First-principles data

PBEsol run on RuRhGa2 [Fm-3m] finished: average volume per atom = 13.4 Å³ per atom
r2SCAN run on lead oxide (PbO), two-dimensional (2D) nanosheet, uniaxial strain εyy = -1.2%, y in-plane and ⊥ shortest lattice vector finished: calculated Eg = 3.16 eV
EAM (force field) run on intermetallic Co₃Cu [Pmmm, #47] finished: bulk modulus K = 165 GPa
TPSS run on intermetallic BaPtCd [P-6m2, #187] finished: ΔEf = -0.49 eV/atom
LDA run on copper beryllium arsenide (CuBe₂As₂) [P-3m1, #164] finished: average volume per atom = 13.7 Å³ per atom
GW (G0W0 from PBE) run on cubic perovskite PbSnO₃ [Pm-3m, #221], starting from the Pm-3m structure finished: calculated minimum direct band gap = 3.775 eV; vs experimental value: PbSnO3 (Fd-3m): band gap = 2.8 eV (powder, UV-vis diffuse reflectance)
PBEsol run on SnSiO₄ [Cmmm, #65], -4.5% biaxial strain parallel to (100) finished: strain energy Es = 77.05 meV/atom, mean biaxial stress (tension positive) = -29.76 GPa
PBEsol run on BiAlS3 [R3c] (remark: without LO-TO splitting) finished: maximum zone-center phonon frequency (no LO-TO splitting) = 345 cm-1
r2SCAN+rVV10 run on W3ReS4Se4 [P3m1] finished: calculated Eg = 0.00 eV
revTPSS run on fcc Ir [Fm-3m] finished: average volume per atom = 14.1 Å³ per atom; vs experimental value: volume = 14.15 Å³/atom (diffraction)
r2SCAN run on fluorite-type LuH₂ [Fm-3m, #225], -2% biaxial strain parallel to (001) (remark: doubtful) finished: lowest q = 0 optical phonon frequency ν_opt (minus sign if imaginary) = 965.3 cm-1
PBE run on calcium zinc silicide (Ca₂Zn₃Si) [R-3m, #166], in the Ca₂Hg₃Si lattice finished: electronic DOS in a window of about ±0.2 eV centered on the Fermi energy = 0.601 states/eV per atom
PBE run on intermetallic Ti₂Zn [I4/mmm, #139], in the Hf₂Zn lattice finished: average nearest-neighbor distance ⟨dNN⟩ = 2.960 Å, average of the 12 shortest interatomic distances from the Ti site = 3.055 Å
PBE run on FeAs₂P₂ [C2/c, #15] finished: largest atomic spin magnetic moment = 0.000 Bohr magnetons
HSE06 run on cesium cobalt fluoride (Cs₃CoF₆) [Fm-3m, #225] (remark: not the ground state) finished: calculated Eg = 0.00 eV
GFN1-xTB (tight binding) run on hexagonal close-packed Pd, [1-100]–[0001] shear strain: +4.5% finished: lowest q = 0 optical phonon frequency ν_opt (minus sign if imaginary) = 57.24 cm-1
PBE+D3(BJ) run on BPO₄ [I222, #23], +1.5% strain applied along the [100] axis finished: average volume per atom = 11.9 Å³ per atom; vs experimental value: unstrained BPO4 (P3121): volume = 9.48 Å³/atom (diffraction)
LDA run on lanthanum scandium aluminum oxide (La₂ScAlO₆) [P4/mmm, #123] finished: average volume per atom = 11.6 Å³ per atom
rSCAN run on lanthanum yttrium aluminum oxide (LaYAl₂O₆) [I-42m, #121] (remark: doubtful: it includes the strain energy of another functional's geometry) finished: ΔEf = -3.68 eV/atom
MACE-MPA-0 (machine-learned potential) run on NiO [Fm-3m], at 5 GPa finished: average volume per atom = 9.4 Å³ per atom; vs experimental value: NiO (Fm-3m) at ambient pressure: volume = 9.12 Å³/atom (diffraction)
r2SCAN run on intermetallic CoCu [R-3m, #166] (remark: doubtful: it includes the strain energy of another functional's geometry) finished: ΔEf = 0.11 eV/atom
PBE run on TaNb3As2P2 [Cm] finished: electronic DOS in a window of about ±0.2 eV centered on the Fermi energy = 0.181 states/eV per atom
PBE run on Ca₄Te₃Se [Pm-3m, #221] finished: average volume per atom = 31.2 Å³ per atom
PBE run on chromium tungsten oxide (CrWO₂) [P-6, #174] finished: average volume per atom = 11.1 Å³ per atom
EAM (force field) run on intermetallic Fe₆CoPt [P4/mmm, #123], +0.8% biaxial strain parallel to (100) finished: average volume per atom = 11.6 Å³ per atom
revTPSS run on GeSiO4 [I-4], +2.4% biaxial strain in the (110) plane finished: calculated minimum direct band gap = 5.081 eV
PBE run on cotunnite-type SrH2 [Pnma], -3.6% biaxial strain in the (001) plane finished: harmonic mean of the directional hole effective masses = 2.584 m_e, strain energy Es = 9.968 meV/atom, mean biaxial stress (tension positive) = -2.985 GPa
GW (G0W0 from PBEsol) run on Mg₂HfGeO₆ [R3, #146] finished: calculated minimum direct band gap = 5.772 eV
PBEsol run on cadmium thiogallate (CdGa₂S₄) finished: cell parameter a = 5.520 Å, c = 10.27 Å, theoretical density = 4.034 g/cm³, average nearest-neighbor distance ⟨dNN⟩ = 2.335 Å, d_min(Cd–first shell) = 2.516 Å, longest Cd–X distance (X = first-shell neighbor) = 2.516 Å; vs experimental value: a = 5.577, c = 10.08 Å (defect chalcopyrite, 298 K), density = 4.032 g/cm³ (tetragonal chalcopyrite type, calculated from lattice parameters)
BLYP run on 2H-AlN finished: lowest q = 0 optical phonon frequency ν_opt (minus sign if imaginary) = 244.9 cm-1, direction-averaged optical dielectric constant = 4.380, orientationally averaged refractive index in the long-wavelength limit = 2.093, Δn (ne − no) = 0.045; vs experimental value: electronic permittivity = 4.6, refractive index = 2.25 (wurtzite, at 400 nm)
GFN1-xTB (tight binding) run on Mo₂SeS₃, two-dimensional (2D) nanosheet, uniaxial strain of +1.6% parallel to the shortest primitive vector, no Poisson relaxation finished: calculated Eg = 1.14 eV
optB88-vdW run on Ge₇C [C2/m, #12], (001) in-plane biaxial strain of +2.25%, no out-of-plane cell relaxation finished: calculated Eg = 0.00 eV